Simulation summary

## Rb3As5O9 in P31m, No. 157
DFT-PBEsol results
C33: 27.18 GPa
C44: 0.75 GPa
νH: 0.369

## GaIn3Se2S2 in R3m, No. 160, (0001) in-plane biaxial strain of +2%
PBE+D3(BJ) results
theoretical direct band gap: 0.451 eV

## Al2GaP3 in P3m1, No. 156, (0001) in-plane biaxial strain of -2.4%
DFT (LDA) results
lowest ω_opt(Γ) (< 0 if imaginary): 79.32 cm⁻¹
average ε∞: 9.013

## AlCoBi2O6 in Pmm2, No. 25
rev-vdW-DF2 results
remark: not the ground state
largest local spin magnetic moment μ_spin: 2.819 Bohr magnetons

## Ga4As3Sb in Pmm2, No. 25
DFT-PBEsol results
average volume per atom: 24.1 Å³ per atom

## SnSiO4 in Pmn2_1, No. 31, under biaxial strain of +1.5% in the (100) plane, other dimensions fixed
DFT-PBEsol results
lowest ω_opt(Γ) (< 0 if imaginary): 121.6 cm⁻¹
average ε∞: 4.182
orientationally averaged refractive index in the long-wavelength limit: 2.045

## Zn3Cd2SeTe4 in R3m, No. 160, 0.5 GPa
DFT-PBEsol results
average volume per atom: 28.9 Å³ per atom

## beta-Si3N4 in P6_3/m, No. 176
DFT-PBEsol results
a: 7.625 Å
c-axis lattice parameter: 2.910 Å
ρ_calc: 3.179 g cm⁻³
average distance from each atom to its closest neighbor: 1.736 Å
experiment: a = 7.595 Å (β), density = 3.1 g/cm³ (β, ceramic, hot-pressed)

## In2GaAl2N5 in R3m
PET-OMat-S (machine-learned potential) results
bulk modulus K: 150 GPa

## L12 Pd3Co
DFT-PBEsol results
density of states within about 0.2 eV of the Fermi energy: 1.558 states/eV per atom
mean Fermi velocity ⟨vF⟩: 2.555 10⁵ m/s
spin polarization ratio near the Fermi energy: -64.27 %
G_VRH: 78.81 GPa
Hill Young's modulus EH: 209.5 GPa
C11: 265.6 GPa

## V2CrFe in P4/mmm
DFT-PBEsol results
density of states within about 0.2 eV of the Fermi energy: 0.637 states/eV per atom
mean Fermi velocity ⟨vF⟩: 2.429 10⁵ m/s

## Pt7Hf4Ge6 in Im-3m, No. 229
PET-OMat-S (machine-learned potential) results
polycrystalline longitudinal elastic wave velocity vl: 3.526 km s⁻¹
polycrystalline shear wave velocity: 1.011 km s⁻¹
ΘD (elastic): 133.4 K

## orthorhombic FeS2
PET-OMAD-S (machine-learned potential) results
lowest ω_opt(Γ) (< 0 if imaginary): 199.4 cm⁻¹

## ReSSe in P6_3mc, No. 186
PBE+D3(BJ) results
bulk modulus K: 56 GPa

## Ga3AlO6 in Cm, -2.25% biaxial strain in the (010) plane, other dimensions held
PET-OMAD-S (machine-learned potential) results
strain-induced change in total energy: 14.28 meV atom⁻¹
average in-plane normal stress (+ tensile, − compressive): -10.19 GPa

## InBP2 in R3m, No. 160
DFT-PBE results
average volume per atom: 18.5 Å³ per atom

## BaTiO3 in Amm2, -1% biaxial strain in the (100) plane
DFT-PBEsol results
average volume per atom: 12.7 Å³ per atom
experiment: unstrained BaTiO3 (Amm2): volume = 12.85 Å³/atom (diffraction)

## Th3B2C3 in P2/m, +1% uniaxial strain along [001]
DFT-PBEsol results
density of states within about 0.2 eV of the Fermi energy: 0.372 states/eV per atom
strain-induced change in total energy: 1.625 meV atom⁻¹
σ_uniaxial (tensile > 0): 3.334 GPa

## Zr4PtZn in C2/m
SCAN results
density of states within about 0.2 eV of the Fermi energy: 0.658 states/eV per atom

## SbTe2I in Pmma, No. 51
PET-MAD-S 1.6 (machine-learned potential) results
G_VRH: 8.22 GPa
Hill Young's modulus EH: 21.95 GPa
νH: 0.335
polycrystalline longitudinal elastic wave velocity vl: 2.444 km s⁻¹
polycrystalline shear wave velocity: 1.217 km s⁻¹
ΘD (elastic): 121.2 K

## Zr3Ge3N8 in R-3m, No. 166
DFT-PBEsol results
a: 6.084 Å
c-axis lattice parameter: 15.48 Å
ρ_calc: 6.062 g cm⁻³
average distance from each atom to its closest neighbor: 2.042 Å

## SnSi4Ge5 in I-4m2
DFT-HSE06 results
theoretical direct band gap: 0.844 eV

## B4NP2As in Amm2
GFN1-xTB (tight binding) results
average volume per atom: 10.8 Å³ per atom

## AlIn3N4 in Pm, No. 6
DFT-PBEsol results
average volume per atom: 14.0 Å³ per atom

## Ca2ZrSnO6 in Amm2
DFT-PBE results
remark: doubtful
c-axis lattice parameter: 9.800 Å

## MoSSe in P3m1, No. 156
GFN1-xTB (tight binding) results
remark: doubtful: it relaxed to a cell whose proportions differ from the given one's by over 8%
average volume per atom: 19.0 Å³ per atom

## SnGe2SiO8 in C2/m, No. 12, -1% uniaxial deformation along [001]
MACE-MPA-0 (machine-learned potential) results
strain-induced change in total energy: 0.641 meV atom⁻¹
σ_uniaxial (tensile > 0): -2.060 GPa

## NbHfC2 in P4/mmm, No. 123, (100) in-plane biaxial strain of -1.6%
PET-MAD-S 1.6 (machine-learned potential) results
average volume per atom: 11.5 Å³ per atom

## Sn4PbS5 in I4/mmm, No. 139, under biaxial strain of +1.6% in the (001) plane, other dimensions fixed
DFT-PBEsol results
average distance from each atom to its closest neighbor: 2.851 Å
minimum distance from S to its nearest neighbors: 2.825 Å
maximum distance from S to its first-shell neighbors: 2.954 Å

## PbHgAuP2 in Cm, No. 8, -1.2% uniaxial deformation along [001]
PET-OMat-S (machine-learned potential) results
average volume per atom: 23.6 Å³ per atom

## MoIrCoNi in Pmmm
DFT-PBEsol results
theoretical band-gap energy: 0.00 eV

## Cu6P3As in R-3m, No. 166
RPBE results
remark: doubtful
density of states within about 0.2 eV of the Fermi energy: 0.602 states/eV per atom